Calculations on orthorhombic CuAuIn in Imma, no. 74 with PET-OMat-S (machine-learned potential) yield an average volume per atom of 19.7 Å³/atom. With GGA-PBEsol, we obtain for cubic Mn3Pt in Pm-3m, no. 221 (remark: not the ground state) an average volume per atom of 11.7 Å³/atom. With r²SCAN, we obtain for tetragonal Cd4SnSe5 in I-4, no. 82 an average volume per atom of 30.6 Å³/atom. With GGA-PBEsol, we obtain for rhombohedral Mg2RhAl3 in R-3m, no. 166 (at 10 GPa) an average volume per atom of 15.2 Å³/atom. Calculations on LiGaMn2O6 in R3 (no spin) with r²SCAN yield an average volume per atom of 8.9 Å³/atom. Calculations on cubic Cu7Al in Fm-3m, no. 225 with HSE yield an average volume per atom of 12.2 Å³/atom. Calculations on anosovite-type tantalum(V) nitride (-3% uniaxial strain along [001]) with PET-OMat-S (machine-learned potential) yield an average volume per atom of 12.8 Å³/atom. In experiments on unstrained Ta3N5 (Cmcm), the volume is 12.82 Å³/atom (diffraction). Calculations on hexagonal TlRbLa2O4 in P-6m2, no. 187 with OFR2 yield an average volume per atom of 19.0 Å³/atom. Calculations on Co7Rh in I4/mmm with GGA-PBEsol (remark: doubtful: it relaxed to a cell whose proportions differ from the given one's by over 8%) yield an average volume per atom of 11.1 Å³/atom. With GGA-PBEsol, we obtain for orthorhombic HfTiMo2Si4 in Pmm2, no. 25 (at 1.5 GPa) an average volume per atom of 15.0 Å³/atom. Calculations on Ni3Fe2Co in Amm2 with GGA-PBEsol yield an average volume per atom of 10.6 Å³/atom. With GGA-PBEsol, we obtain for hexagonal CaGaPb in P6_3/mmc, no. 194 an average volume per atom of 25.9 Å³/atom. Calculations on cubic Mo2PdNiSi2 in F-43m, no. 216 with r²SCAN yield an average volume per atom of 15.6 Å³/atom. Calculations on gray arsenic (+1% uniaxial strain along [1-100]) with PET-OMAD-S+D3(BJ) (machine-learned potential) (remark: doubtful: it relaxed to a cell whose proportions differ from the given one's by over 8%) yield an average volume per atom of 19.8 Å³/atom. As measured, unstrained As (R-3m) has a volume of 21.53 Å³/atom (diffraction). Calculations on UIrSi2 in Immm with DFT-LDA yield an average volume per atom of 16.8 Å³/atom. With GGA-PBEsol, we obtain for In5Ga3Bi8 in C2/m an average volume per atom of 28.1 Å³/atom. With PET-OMAD-S (machine-learned potential), we obtain for trigonal B3P2As in P3m1, no. 156 an average volume per atom of 12.2 Å³/atom. Calculations on cubic ZnN in F-43m, no. 216 with rMS-RPBEl yield an average volume per atom of 11.9 Å³/atom. Calculations on trigonal NiTi in P31m, no. 157 (-1% uniaxial strain along [0001]) with GGA-PBEsol yield an average volume per atom of 13.0 Å³/atom. Experimentally, unstrained NiTi (P21/m) has a volume of 13.64 Å³/atom (diffraction). Calculations on MnFeNi6 in P4/mmm with PET-OMat-S (machine-learned potential) yield an average volume per atom of 11.2 Å³/atom. Calculations on rhombohedral Fe6Si in R-3m, no. 166 (spins ferromagnetic) with optPBE-vdW yield an average volume per atom of 11.3 Å³/atom. Calculations on monoclinic C (carbon) in C2/m, no. 12 (+0.5% uniaxial strain along [100]) with MACE-MPA-0 (machine-learned potential) yield an average volume per atom of 6.1 Å³/atom. Experiment gives unstrained C (Fd-3m) a volume of 5.67 Å³/atom (323 K, diffraction). Calculations on tetragonal MnPd8 in I4/mmm, no. 139 with r²SCAN yield an average volume per atom of 14.9 Å³/atom. With DFT-LDA, we obtain for L10 TiIr (+0.8% uniaxial strain along [110]) an average volume per atom of 14.3 Å³/atom. As measured, unstrained TiIr (P4/mmm) has a volume of 14.74 Å³/atom (diffraction).